First-principles data

- chalcopyrite CuGaS2: r2SCAN+rVV10, under hydrostatic pressure compression modulus 90 GPa; vs experiment: bulk modulus = 94 GPa (chalcopyrite)
- LiInS2 (Pna21, #33), at the r²SCAN equilibrium geometry: B3LYP computed bandgap 3.61 eV; vs experiment: band gap = 3.59 eV (298 K)
- perovskite KMgF3 (Pm-3m): AM05 unit-cell parameter a 4.019 angstrom; vs experiment: a = 4 Å (perovskite)
- rock-salt LaS (Fm-3m, #225): RPBE TO phonon wavenumber at the Brillouin zone centre 241 cm^-1
- C (Fd-3m, #227), at the r²SCAN equilibrium geometry: r2SCAN with independent particles and G0W0's gap optical permittivity ε_opt 5.11; vs experiment: electronic permittivity = 5.5 (diamond)
- CsSmCdSe3 (Cmcm, #63): r2SCAN0 unit-cell parameter a 4.331 angstrom, cell parameter along the b axis 16.084 angstrom, c-axis lattice parameter 11.307 angstrom; vs experiment: a = 4.3, b = 15.779, c = 11.201 Å (153 K, diffraction, on the paper's own axes)
- higher manganese silicide Mn15Si26: optB86b-vdW E_form -0.42 eV/atom
- UAs2 (P4/nmm): revPBE+D3 E_form -0.66 eV/atom; vs experiment: formation enthalpy = -251 kJ/mol (298 K)
- trippkeite (CuAs2O4): BEEF-vdW elastic modulus C33 122 GPa, elastic modulus C44 9.9 GPa, elastic modulus C66 10.5 GPa
- Li3NiCoMnO6 (C2, #5): PBEsol spin moment at the Ni site 1.45 μ_B, spin moment at the Mn site 2.37 μ_B
- FeOCl (Pmmn, #59): r2SCAN+rVV10 isotropic shear modulus 28.1 GPa, Young's modulus (isotropic average) 69.7 GPa, ν (polycrystalline) 0.238, elastic modulus C11 154 GPa, elastic modulus C12 57.1 GPa, elastic modulus C13 15.9 GPa
- L10 FePt: RPBE average volume per atom 14.4 Å^3/atom; vs experiment: volume = 13.70 Å³/atom (diffraction)
- Na2CdSnS4 (C2, #5): r2SCAN+rVV10, corrected for spin-orbit coupling E_form -0.94 eV/atom
- γ-TiAl (P4/mmm, #123): RPBE E_form -0.40 eV/atom; vs experiment: formation enthalpy = -72.7 kJ/mol
- MgO (Fm-3m): r2SCAN+D4 compressional wave velocity vp 9.87 km s⁻¹, shear sound velocity 6.17 km s⁻¹, ΘD 962 K; vs experiment: longitudinal speed of sound = 9.692 km/s (periclase, single crystal, 298 K, isotropic average from single-crystal data), transverse speed of sound = 6.05 km/s (298 K), Debye temperature = 946 K (calorimetric, low-temperature limit)
- tetragonal BiOI: BEEF-vdW unit-cell parameter a 4.064 angstrom, c-axis lattice parameter 9.933 angstrom; vs experiment: a = 4.018, c = 9.168 Å (tetragonal)
- rock-salt LiCl (Fm-3m, #225): PET-OMat (a learned potential that was trained on PBE), at its own relaxed structure and not DFT's E_form -1.82 eV/atom; vs experiment: formation enthalpy = -408 kJ/mol, or -2.11 eV/atom (cubic)
- rock-salt SrSe: optB86b-vdW computed bandgap 2.17 eV; vs experiment: band gap = 3.81 eV (NaCl type, single crystal, 2 K, indirect, X conduction band to Γ valence band)
- cubic vacancy-ordered double perovskite Rb2TeI6: PBEsol E_form -0.76 eV/atom
- IrGe (Pnma, #62): vdW-DF3-opt2 average volume per atom 15.8 Å^3/atom; vs experiment: volume = 15.37 Å³/atom (diffraction)
- alpha-BeH2: B3LYP computed direct gap Eg^dir 7.79 eV
- cubic GaSb: B3LYP average volume per atom 30.4 Å^3/atom
- FeSi2 (Cmce, #64): vdW-DF-cx average volume per atom 12.3 Å^3/atom; vs experiment: volume = 12.54 Å³/atom (diffraction)
- LaCuOSe (P4/nmm): rVV10 unit-cell parameter a 4.106 angstrom, c-axis lattice parameter 8.893 angstrom; vs experiment: a = 4.067, c = 8.797 Å (diffraction)